Task: estimate the r²SCAN result for Sr2ZnTeO6 [C2/m].
Answer: static dielectric constant κ 16.8
In the lab, Sr2ZnTeO6 (C2/m) shows a static permittivity of 14.1 (powder).

Q: What does r²SCAN give for zinc indium aluminum sulfide (ZnInAlS4) [I-4] (under biaxial strain of -3% in the (100) plane)?
A: The static dielectric constant κ is 8.3.